First-principles data

Crystal, Symmetry, Case, Functional, Remark, Volume [Å³ per atom], experimental value
CaCuAuSn2, P2/c, 2 + 2 superlattice, DFT-r2SCAN, -, 22.8, -
W2MnMgO8, "P-1, #2", 2 + 2 superlattice, DFT-PBEsol, not the ground state, 11.0, -
Nb2GaC, R3m, -, DFT-r2SCAN, -, 14.4, -
Ge2STe, "Pm, #6", -, rev-vdW-DF2, -, 25.7, -
RbCuC2, P4/mmm, -, DFT-r2SCAN, -, 24.9, volume 24.47 Å³/atom (diffraction)
TiZrO4, "Pmn2_1, #31", 2 + 2 superlattice, DFT-HSE06, -, 12.9, -
MoWPt4Pd4, P2/m, 1 + 1 superlattice, EAM (force field), -, 15.4, -
MoReS2SeTe, "P3m1, #156", 1 + 1 superlattice, r2SCAN+D3(BJ), -, 19.8, -
SnCu3, "P6_3/mmc, #194", -, DFT-r2SCAN, -, 14.1, "SnCu3 (Cmcm): volume 14.27 Å³/atom (293 K, diffraction)"
WTaS4, "R3m, #160", 1 + 1 superlattice, HSE06+D3(BJ), -, 17.3, -
Ti4GeC2P, "P-6m2, #187", -, PET-OMat-S (machine-learned potential), -, 13.0, -
Pd3Pt4Fe, "I4/mmm, #139", -, EAM (force field), -, 14.3, -
PtGeSe, "P2_13, #198", -, PET-MAD-S 1.6 (machine-learned potential), -, 18.6, PtGeSe (Pca21): volume 18.24 Å³/atom (diffraction)
Ag3Mg3Pt2, "R-3m, #166", 1 + 1 superlattice, EAM (force field), -, 17.7, -
LaSF, "P4/nmm, #129", -, DFT-HSE06, -, 18.9, volume 19.09 Å³/atom (diffraction)
Fe4MnCoPt4Ni2, P4mm, 2 + 2 superlattice, DFT-r2SCAN, -, 13.2, -
Mo2Fe3Co2Ni3, Pc, 2 + 2 superlattice, DFT-PBEsol, -, 11.3, -
CdMnCs2Br6, "P-3m1, #164", 1 + 1 superlattice, LDA+U, -, 30.5, -
Pd3Se, "Cmcm, #63", -, DFT-HSE06, -, 16.5, -
MgSrPF, "P4/nmm, #129", -, PET-MAD-S 1.6+D3(BJ) (machine-learned potential), -, 19.4, -
L12 Pt3Ti, -, -, r2SCAN+SOC, -, 15.0, volume 14.80 Å³/atom (diffraction)
Zr8NiPtAlGa, P4, 2 + 2 superlattice, DFT-HSE06, -, 20.0, -
CoNiGa2, P4/mmm, 4 + 4 superlattice, CHGNet 0.3.0 (machine-learned potential), -, 12.1, -
AuCuBa4As2, "P4/nmm, #129", 2 + 2 superlattice, SevenNet-0 (machine-learned potential), -, 32.4, -